{"formula": "cubic YGaF6", "sg": "Fm-3m", "xc": "DFT (LDA)", "CBM effective mass [m_0]": 0.59}
{"formula": "TaV2W3C3", "sg": "P3m1", "xc": "DFT-PBEsol", "intrinsic resistivity at 300 K [μΩ cm]": 14.4}
{"formula": "MgMoSe4", "sg": "C2/c", "case": "+3% biaxial strain in the (010) plane", "xc": "HSE03", "computed minimum vertical band gap [eV]": 0.625}
{"formula": "cubic Tl3TaS4", "sg": "I-43m", "xc": "DFT-HSE06", "atomic volume [Å³ per atom]": 29.7, "observed": "volume = 28.20 Å³/atom (diffraction)"}
{"formula": "tetragonal MgCu2SnS4", "sg": "P-42m", "xc": "MS-PBEl", "E_form [eV per atom]": -0.55}
{"formula": "AlSb", "sg": "P63/mmc", "case": "-2% biaxial strain in the (0001) plane", "xc": "DFT-r2SCAN", "remark": "without LO-TO splitting", "maximum zone-center phonon frequency (no LO-TO splitting) [cm^-1]": 253, "observed": "unstrained AlSb (F-43m): highest zone-centre phonon = 319 cm⁻¹ (infrared reststrahlen reflectivity)"}
{"formula": "tetragonal Cu2InBS4", "sg": "I-4", "xc": "vdW-DF2", "ΔH_mix relative to CuInS2 (I-42d) and CuBS2 (I-42d) [meV per atom]": 20.69}
{"formula": "rhombohedral NaScBi2O6", "sg": "R3", "case": "+3% biaxial strain in the (0001) plane", "xc": "DFT-r2SCAN", "atomic volume [Å³ per atom]": 14.4}
{"formula": "hexagonal SrZnOS", "sg": "P6_3mc", "xc": "DFT-PBEsol", "CBM effective mass [m_0]": 0.24}
{"formula": "hcp Cd", "xc": "DFT-r2SCAN", "intrinsic resistivity at 300 K [μΩ cm]": 11.4, "observed": "resistivity = 6.8 μΩ cm (298 K)"}
{"formula": "rhombohedral ordered LiGaS1.5Se0.5", "sg": "R3m", "xc": "BEEF-vdW", "computed electronic band gap [eV]": 0.00}
{"formula": "rhombohedral In7PAs6", "sg": "R3m", "case": "at 4 GPa", "xc": "HISS+SOC", "computed minimum vertical band gap [eV]": 1.135}
{"formula": "tetragonal NaClF", "sg": "I4/mmm", "xc": "DFT-r2SCAN", "ρ_calc [g/cm3]": 2.507, "average nearest-neighbor distance [Å]": 2.194, "lattice parameter along the a axis [Å]": 3.351, "c [Å]": 18.28, "mean bond length between the Na site and its 5 nearest neighbours [Å]": 2.353}
{"formula": "orthorhombic ordered Ga0.25In0.75As", "sg": "Pmn2_1", "xc": "DFT-PBEsol", "atomic volume [Å³ per atom]": 26.7}
{"formula": "orthorhombic Hf2SnTiO8", "sg": "Cmm2", "xc": "LDA+U", "computed electronic band gap [eV]": 2.48}
{"formula": "ScPtPd2", "sg": "P4/mmm", "case": "at 5 GPa", "xc": "DFT-r2SCAN", "lattice parameter along the a axis [Å]": 3.950, "c [Å]": 3.920, "ρ_calc [g/cm3]": 12.29, "average nearest-neighbor distance [Å]": 2.782, "minimum distance from Sc to its nearest neighbors [Å]": 2.782, "longest Sc bond length in the first coordination shell [Å]": 2.793}
{"formula": "hexagonal HfN", "sg": "P6_3/mmc", "xc": "DFT-PBEsol", "E_form [eV per atom]": -1.95, "observed": "HfN (NaCl type, Fm-3m): formation enthalpy = -369.4 kJ/mol"}
{"formula": "monoclinic ordered In0.25Ga0.75Sb", "sg": "Cm", "xc": "DFT (LDA)", "atomic volume [Å³ per atom]": 29.6}
{"formula": "BaIrPdO6", "sg": "P312", "case": "-2.4% biaxial strain in the (0001) plane, other dimensions held", "xc": "MACE-MPA-0 (machine-learned potential)", "energy relative to the unstrained structure [meV per atom]": 13.04, "mean biaxial stress (tension positive) [GPa]": -5.733}
{"formula": "rhombohedral CuAlSn2O6", "sg": "R3", "xc": "BLYP", "atomic volume [Å³ per atom]": 11.7}
{"formula": "cubic SrLaZnIn", "sg": "F-43m", "case": "on the lattice of CaLaZnIn", "xc": "DFT-PBEsol", "density of states N(E) averaged over approximately EF ± 0.2 eV [states/eV per atom]": 0.797, "average vF [10⁵ m/s]": 2.828, "ħω_p (directional average) [eV]": 2.442, "ρ0λ averaged over transport directions [10⁻¹⁶ Ω m²]": 30.09}
{"formula": "tetragonal TiTaV2Ge2", "sg": "P4mm", "xc": "SG4", "E_form [eV per atom]": -0.58}
{"formula": "cubic MnPd2Pb", "sg": "Fm-3m", "xc": "AM05", "net magnetization [μ_B/atom]": 1.04}
{"formula": "MoV2", "sg": "Fd-3m", "xc": "PET-OMAD-S (machine-learned potential)", "atomic volume [Å³ per atom]": 13.8}
{"formula": "orthorhombic Ca2SnS3", "sg": "Immm", "xc": "DFT-HSE06", "remark": "doubtful: it includes the strain energy of another functional's geometry", "E_form [eV per atom]": -1.65}
{"formula": "Sr2MnSnO6", "sg": "I4/m", "xc": "SOGGA", "remark": "doubtful", "harmonic average of the effective mass of holes over crystal directions [m_0]": 2.537}
{"formula": "rhombohedral In5AlP6", "sg": "R3", "xc": "DFT-r2SCAN", "remark": "doubtful: two programs disagree under PBEsol", "E_form [eV per atom]": -0.43}
{"formula": "tetragonal ordered Cs0.5Rb0.5CaAs0.5Sb0.5", "sg": "P4mm", "xc": "PET-OMAD-S (machine-learned potential)", "minimum optical phonon frequency ω_min at the Γ point (imaginary modes negative) [cm^-1]": 41.58}
{"formula": "tetragonal ordered W0.125Mo0.875", "sg": "I4/mmm", "xc": "MS2", "density of states N(E) averaged over approximately EF ± 0.2 eV [states/eV per atom]": 0.551}
{"formula": "tetragonal Sc3Pd2Ni", "sg": "P4/mmm", "case": "-2% uniaxial strain along [110]", "xc": "DFT (LDA)", "remark": "doubtful", "energy relative to the unstrained structure [meV per atom]": 2.492}
{"formula": "cubic ZrAu2Zn", "sg": "Fm-3m", "xc": "DFT-PBEsol", "atomic volume [Å³ per atom]": 17.4}
{"formula": "monoclinic SrZrGe2O7", "sg": "C2", "xc": "MS2", "remark": "doubtful: it includes the strain energy of another functional's geometry", "E_form [eV per atom]": -2.65}